r2SCAN+SOC predicts that Hf2VGe2 in P4/mbm has a volume of 17 Å³/atom. PBEsol gives In4Al3P4As3 in R3m (at 1.5 GPa) a calculated band gap of 0.8 eV. r2SCAN predicts that Ni<sub>4</sub>Fe<sub>3</sub>V<sub>2</sub> in C2/m (remark: doubtful) has a density of states within about 0.2 eV of the Fermi level of 0.729 states/eV per atom, a spin polarisation near the Fermi level of -31.28 % and a largest spin moment on one atom of 2.644 μB. r2SCAN-L gives LaGaAsBi in C222<sub>1</sub> (same cell size and shape as LaGaSbBi) (remark: doubtful) a density of states within about 0.2 eV of the Fermi level of 0.065 states/eV per atom. DD-RSH-CAM gives Cs<sub>2</sub>SnI<sub>6</sub> (cesium hexaiodostannate) in Fm-3m a calculated smallest direct gap of 1.770 eV. vdW-DF-cx gives MoSnS<sub>4</sub> in Cm (remark: doubtful: it includes the strain energy of another functional's geometry) a formation energy of -0.5 eV/atom. r2SCAN predicts that NiFe<sub>2</sub> in Immm (remark: doubtful: it relaxed to a cell whose proportions differ from the given one's by over 8%) has a volume of 12 Å³/atom. optPBE-vdW gives ordered GaSe<sub>0.25</sub>S<sub>0.75</sub> in Cmmm (remark: doubtful: it includes the strain energy of another functional's geometry) a formation energy of -0.5 eV/atom. r2SCAN gives PuGe<sub>2</sub> in P6/mmm (remark: not the ground state; doubtful: the cell isn't fully relaxed) a formation energy of -0.5 eV/atom. SevenNet-l3i5 (machine-learned potential) predicts that Cs2NbBr4I2 in I4/mmm has a volume of 41 Å³/atom. MACE-MPA-0 (machine-learned potential) predicts that Hf3RhNi2Al3 in P-62m has an elastic constant C44 of 87.19 GPa, a Poisson's ratio (Hill average) of 0.378, a longitudinal speed of sound in a polycrystal of 4.659 km/s, a transverse speed of sound in a polycrystal of 2.061 km/s and an elastic Debye temperature of 273.7 K. PBEsol gives PdTe (palladium monotelluride) in Fm-3m a density of states within about 0.2 eV of the Fermi level of 0.607 states/eV per atom, a mean Fermi velocity of 9.554 10⁵ m/s, a shear modulus (Hill average) of 22.05 GPa, a Young's modulus (Hill average) of 62.12 GPa, an energy relative to the P63/mmc structure of 94.18 meV/atom and a Poisson's ratio (Hill average) of 0.409. WC predicts that Mg2LuBiO6 in R3 has a hole mass (harmonic mean over directions) of 2.923 m_e. r2SCAN gives MoNa<sub>3</sub>O<sub>4</sub> in I-42m (remark: doubtful) a hole mass (harmonic mean over directions) of 4.754 m_e. HSE06 predicts that Hf6NO in P-3 (+1% biaxial strain in the (0001) plane) has a calculated band gap of 0.0 eV. LDA gives Ga<sub>2</sub>Mn<sub>3</sub>Si in Cmmm a density of states within about 0.2 eV of the Fermi level of 0.624 states/eV per atom, a spin polarisation near the Fermi level of -35.65 % and a largest spin moment on one atom of 2.217 μB. DD-RSH-CAM predicts that ordered AlSe<sub>0.5</sub>S<sub>0.5</sub> in P2/m has a calculated smallest direct gap of 2.809 eV. PBEsol gives Cu<sub>2</sub>Pt<sub>3</sub>Mo in P4/mmm (+1% equibiaxial strain in (001), other strain components zero) a density of states within about 0.2 eV of the Fermi level of 0.616 states/eV per atom, an energy relative to the unstrained cell of 3.784 meV/atom and a mean in-plane stress, positive in tension of 5.190 GPa. PBEsol gives Ag2SiTe3 in Cm a mean distance from the Ag site to its 4 nearest neighbours of 2.716 Å. r2SCAN gives Cu<sub>3</sub>SbSe<sub>4</sub> in Fmm2 a lattice constant a of 8.005 Å, a lattice constant b of 8.011 Å, a lattice constant c of 11.30 Å, a density of 5.758 g/cm³ and a mean distance to the nearest neighbour of 2.426 Å. When Cu3SbSe4 (sphalerite) is measured, the density is 6 g/cm³ (experimental). AM05 gives BaHSeBr in P63mc a hole mass (harmonic mean over directions) of 1.654 m_e, a shear modulus (Hill average) of 4.75 GPa, a Young's modulus (Hill average) of 12.93 GPa, an elastic constant C11 of 26.43 GPa and an elastic constant C12 of 22.51 GPa. PBEsol predicts that Zr<sub>2</sub>Si (dizirconium silicide) in Pnma (+1.2% (001) biaxial strain) has a volume of 19 Å³/atom. Experiment gives unstrained Zr2Si (I4/mcm) a volume of 19.39 Å³/atom (diffraction). DD-r2SCANH gives MgCdSe2 in P-4m2 a calculated smallest direct gap of 2.829 eV. PBEsol+SOC predicts that InMnTiC in P6<sub>3</sub>mc has a density of states within about 0.2 eV of the Fermi level of 0.816 states/eV per atom, a largest spin moment on one atom of 2.454 μB and a largest orbital moment on one atom, in size of 0.013 μB. HSE12s+SOC predicts that Ni<sub>2</sub>ZnLu<sub>2</sub> in Immm has a volume of 18 Å³/atom. HSE06 predicts that SnFeAgSe<sub>4</sub> in Imma (+2% (001) biaxial strain) (remark: doubtful) has a calculated band gap of 0.3 eV. PBEsol gives Pb<sub>3</sub>Si<sub>3</sub>N<sub>8</sub> in P-6 (same cell size and shape as Ge<sub>3</sub>Si<sub>3</sub>N<sub>8</sub>) an elastic constant C11 of 341.6 GPa, an elastic constant C12 of 196.7 GPa, an elastic constant C13 of 136.4 GPa, an elastic constant C33 of 447.8 GPa and an elastic constant C44 of -8.72 GPa. HSE06 predicts that MgAl2Se4 in Ima2 (C2 order) has an energy relative to the P-42m order of 32.08 meV/atom. TM predicts that B2 GaRu (-1.5% (001) biaxial strain) has a density of states within about 0.2 eV of the Fermi level of 0.849 states/eV per atom, a mean Fermi velocity of 4.978 10⁵ m/s, an energy relative to the unstrained cell of 6.616 meV/atom and a mean in-plane stress, positive in tension of -4.988 GPa. PBEsol gives Hf2Ti4NiSb in Pm a volume of 17 Å³/atom. RPA@r2SCAN gives AlAuSc<sub>2</sub> in P4/mmm a formation energy of -0.6 eV/atom. WC gives KNbO3 in P4mm (+1% biaxial strain in the (110) plane) a calculated smallest direct gap of 2.404 eV.